First-principles data

When a two-dimensional (2D) nanosheet of ordered In₀.₇₅Ga₀.₂₅Se₀.₇₅S₀.₂₅ is calculated with revPBE+D3(BJ), the electron affinity is 4.08 eV.
Experimentally, ScN (Fm-3m) has a highest zone-centre phonon of 340.7 cm⁻¹ (film, spectroscopic ellipsometry). We ran PET-OMAD-S+D3(BJ) (machine-learned potential) on layered hexagonal scandium nitride (remark: without LO-TO splitting) and found that its top zone-centre optical mode is 527 cm-1.
When CdIn2Se2Te2 (space group C2) (-1.5% uniaxial strain along [100]) is calculated with SevenNet-l3i5 (machine-learned potential), the atomic volume is 33.8 Å³/atom.
We ran r²SCAN on NiIrCu (space group I4mm) (P = 3 GPa) and found that its density of states within about 0.2 eV of the Fermi energy is 1.225 states/eV per atom and its mean Fermi speed is 2.758 10⁵ m/s.
When Al₃P₂As (space group P3̄m1) is calculated with r²SCAN, the atomic volume is 16.7 Å³/atom.
When Cd₂HgSeTe₂ (space group I4̄m2) is calculated with MACE-MPA-0 (machine-learned potential), the formation enthalpy is -0.43 eV/atom.
When MgCu₂ (space group I4/mmm) (uniaxial strain ∥ [100]: +3%) is calculated with WC (remark: doubtful), the total energy per atom referenced to zero strain is -0.092 meV/atom.
When NaCuS (space group P4/nmm) is calculated with GGA-PBEsol, the atomic volume is 16.3 Å³/atom.
We ran LDA on B2 cobalt aluminide (space group Pm3̄m) (same cell size and shape as CoFe) and found that its density of states within about 0.2 eV of the Fermi energy is 0.482 states/eV per atom, its mean Fermi speed is 3.227 10⁵ m/s and its maximum local spin moment is 0.000 μ_B.
Experimentally, Tl2SnSe3 (Pnma) has a volume of 29.10 Å³/atom (diffraction). We ran GGA-PBEsol on Tl2SnSe3 (space group P-1) and found that its atomic volume is 29.3 Å³/atom.
When ScLuO₃ (space group P3̄m1) is calculated with GGA-PBEsol, the elastic stiffness c13 is 121.3 GPa, the elastic stiffness c33 is 212.4 GPa, the elastic stiffness c44 is 98.43 GPa, the Voigt-Reuss-Hill Poisson ratio ν_VRH is 0.386, the longitudinal sound velocity v_l (polycrystalline) is 5.501 km s⁻¹ and the S-wave velocity of the polycrystalline material is 2.371 km s⁻¹.
When ScFe6Sn6 (space group P6/mmm) is calculated with r²SCAN (remark: doubtful: it includes the strain energy of another functional's geometry), the formation enthalpy is -0.07 eV/atom.
We ran MACE-MPA-0 (machine-learned potential) on Mg2Zn3O5 (space group Imm2) and found that its K_0 is 123 GPa.
We ran GGA-PBEsol on nickel disilicide (NiSi₂) (space group I4/mcm) and found that its density of states within about 0.2 eV of the Fermi energy is 0.305 states/eV per atom.
We ran GGA-PBEsol on Cs2ZnSeSO6 (space group R-3m) (+1% biaxial strain in the (0001) plane) (remark: doubtful) and found that its hole effective mass (harmonic mean over directions) is 7.861 m_0.
When anti-Ruddlesden-Popper Ba4Sb2O (space group I4/mmm) (+1.5% uniaxial strain along [110]) is calculated with MACE-MPA-0 (machine-learned potential), the total energy per atom referenced to zero strain is 1.327 meV/atom and the uniaxial tensile stress (negative in compression) is 0.758 GPa.
We ran HSE06@PBE on Na₄SrTe₂F₂ (space group P4/mmm) and found that its theoretical bandgap is 1.40 eV.
When zincblende indium phosphide (space group F4̄3m) ((001) plane strained biaxially by -1%) is calculated with GGA-PBEsol, the total energy per atom referenced to zero strain is 1.673 meV/atom and the average of the two in-plane principal stresses (tension taken as positive) is -0.926 GPa.
We ran SevenNet-l3i5 (machine-learned potential) on normal spinel magnesium orthostannate and found that its atomic volume is 11.6 Å³/atom.
When LaAuCdCu (space group F4̄3m) is calculated with GGA-PBEsol, the density of states within about 0.2 eV of the Fermi energy is 0.879 states/eV per atom and the mean Fermi speed is 4.550 10⁵ m/s.
We ran vdW-DF-C09 on LiCo₃O₆ (space group C2/m) ((001) plane strained biaxially by -1%) and found that its magnetic moment per atom is 0.20 μ_B/atom.
In experiments on BN (hexagonal (layered), P63/mmc), the smallest direct gap is 6.42 eV (film, 300 K, photocurrent excitation spectroscopy). We ran HSE06@PBE on h-BN (space group P63/mmc) (-1% biaxial strain in the (0001) plane) and found that its theoretical minimum direct energy gap is 4.896 eV.
We ran revPBE+D3 on S (space group P3221) (at 1.5 GPa) and found that its hole effective mass (harmonic mean over directions) is 0.626 m_0.
When Ga4P3As (space group Pmm2) is calculated with PET-MAD-S 1.6 (machine-learned potential), the formation enthalpy is -0.50 eV/atom.